Simulation summary

According to HSE06 hybrid DFT, S3TaTl (space group Pna21, no. 33) has a calculated E_g (direct) of 2.14 eV. Measurements on S3TaTl (Pnma) find an optical gap of 0.78 eV (at an unstated temperature).
According to HSE06 hybrid DFT, Br6K2Se (space group P4/mnc, no. 128) has a calculated E_g of 2.47 eV.
At the r²SCAN+U level, Ba3Co3O8 (space group C2/c, no. 15) shows a magnetic moment per atom of 0.50 μB/atom.
According to r²SCAN+U, CsV2F6 (space group P63/mmc) has a magnetic moment per atom of 0.00 μB/atom.